First-principles data

ordered Hf0.75Zr0.25O2 in P-4m2, tetragonal, -0.8% biaxial strain in the (100) plane
functional: PBEsol
CBM effective mass: 0.87 m_e

CuCo7Ta4 in C2/m, monoclinic, +1% biaxial strain in the (100) plane, other dimensions held
functional: PBEsol
mean nearest-neighbour distance: 2.478 Å
shortest bond length from Cu to its first coordination sphere: 2.360 Å
longest Cu–X distance (X = first-shell neighbor): 2.373 Å

ordered Ga1.5Al0.5O3 in R3, rhombohedral, +1.5% biaxial strain in the (0001) plane
functional: PBE
unit-cell edge length a: 5.076 Å
cell length c: 13.38 Å
D_calc: 5.543 g/cm3
mean nearest-neighbour distance: 1.944 Å
shortest bond length from Ga to its first coordination sphere: 1.959 Å
longest Ga–X distance (X = first-shell neighbor): 2.141 Å

Ni4Pt2FeMn in C2/m, monoclinic, +0.75% uniaxial strain along [001]
functional: RPBE
net magnetic moment μ: 1.22 μB per atom

VTiZrN in P-6m2, hexagonal, -2% biaxial strain in the (0001) plane
functional: PBEsol
volume per atom: 13.6 A^3/atom

ordered CuS0.75Se0.25 in P3m1, trigonal
functional: MACE-MPA-0 (machine-learned potential)
remark: without LO-TO splitting
top zone-centre optical mode: 298 cm⁻¹

CaS in P63/mmc, hexagonal
functional: PET-OMat-S+D3(BJ) (machine-learned potential)
volume per atom: 27.4 A^3/atom
measured: CaS (Fm-3m): volume 23.03 Å³/atom (diffraction)

SnPbTe2 in P4/mmm, tetragonal, +2.4% uniaxial strain along [001], other dimensions held
functional: vdW-DF-cx
theoretical minimum direct band gap: 0.152 eV

Ta2O5 in Cmmm, orthorhombic, -2% uniaxial strain along [010]
functional: PBE
volume per atom: 14.0 A^3/atom
measured: unstrained Ta2O5 (Pmmm): volume 12.73 Å³/atom (diffraction)

HfGe3O8 in Cmmm, orthorhombic, -3.6% biaxial strain in the (001) plane
functional: PBEsol
strain energy: 33.69 meV atom⁻¹
average in-plane normal stress (+ tensile, − compressive): -15.07 GPa

Sn2GePb5 in Pmm2, orthorhombic, +3% biaxial strain in the (001) plane
functional: LDA
density of states within about 0.2 eV of the Fermi energy: 0.232 states/eV per atom

CuPtW6 in Pm-3, cubic
functional: EAM (force field)
bulk modulus B_0: 268 GPa

KCsS in F-43m, cubic
functional: GW (G0W0 from PBE)
theoretical minimum direct band gap: 4.106 eV

TiSrO3 in Amm2, orthorhombic
functional: PBE
theoretical minimum direct band gap: 2.508 eV
measured: TiSrO3 (cubic perovskite, Pm-3m): smallest direct gap 3.77 eV (single crystal, 300 K, spectroscopic ellipsometry)

Sn8AgAu in C222, orthorhombic
functional: optB88-vdW
volume per atom: 26.5 A^3/atom

CuPt-ordered Ga0.5Al0.5As in R3m, rhombohedral, +1.5% uniaxial strain along [0001], other dimensions held
functional: PBEsol
CBM effective mass: 0.05 m_e

MnFe2CoB2 in Cm
functional: MS2
net magnetic moment μ: 0.91 μB per atom

Li2Na2OSe in R-3m, rhombohedral
functional: PBEsol
D_calc: 2.463 g/cm3
mean nearest-neighbour distance: 2.400 Å
unit-cell edge length a: 4.220 Å
cell length c: 20.30 Å
⟨d_NN⟩ (Se site, 8-fold coordination): 2.713 Å

Ag3Nb in Pm-3m, cubic, on the lattice of VAg3
functional: PBE
lowest zone-center optical phonon frequency (negative if imaginary): 74.64 cm⁻¹

BaEuHf2O6 in P4/mmm, on the lattice of BaEuTi2O6
functional: PBEsol
highest spin magnetic moment among all atomic sites: 6.631 μ_B

SnZnPt2 in F-43m, cubic, at 4 GPa
functional: rev-vdW-DF2
volume per atom: 16.8 A^3/atom

NaCl-type InSb, +1.5% biaxial strain in the (001) plane
functional: SevenNet-l3i5 (machine-learned potential)
lowest zone-center optical phonon frequency (negative if imaginary): -25.90 cm⁻¹

Co4VTa in F-43m, cubic, -3.6% uniaxial strain along [001], other dimensions held
functional: PBEsol
theoretical energy band gap: 0.00 eV

Cd4AgAuLi2 in R3m, rhombohedral
functional: PBE
unit-cell edge length a: 4.730 Å
cell length c: 23.26 Å
D_calc: 8.492 g/cm3
mean nearest-neighbour distance: 2.855 Å

GaIn2HgMg2 in Pm, monoclinic, on the lattice of Mg2HgIn2Pb
functional: r2SCAN
density of states within about 0.4 eV of the Fermi energy: 0.407 states/eV per atom

Lu2LaSbO6 in R32, rhombohedral
functional: SevenNet-0 (machine-learned potential)
remark: without LO-TO splitting
top zone-centre optical mode: 619 cm⁻¹

NiPt2Co2Fe5 in P4/mmm, tetragonal, +2% uniaxial strain along [110]
functional: r2SCAN
theoretical energy band gap: 0.00 eV

CrNaSe2 in R-3m, rhombohedral
functional: LDA
highest spin magnetic moment among all atomic sites: 2.879 μ_B
measured: ordered moment 2.36 μB (for Cr, powder neutron diffraction)

MgLi in P-6m2, hexagonal
functional: MEAM (force field)
remark: without LO-TO splitting
top zone-centre optical mode: 229 cm⁻¹

HfV3N4 in Pm-3m
functional: PET-OMAD-S (machine-learned potential)
volume per atom: 9.3 A^3/atom

CdCuSSe in R3m, on the lattice of CdMnSSe
functional: AM05
density of states within about 0.4 eV of the Fermi energy: 0.587 states/eV per atom

BaPbSn2O6 in Amm2, -1.5% biaxial strain in the (100) plane
functional: r2SCAN
theoretical minimum direct band gap: 2.723 eV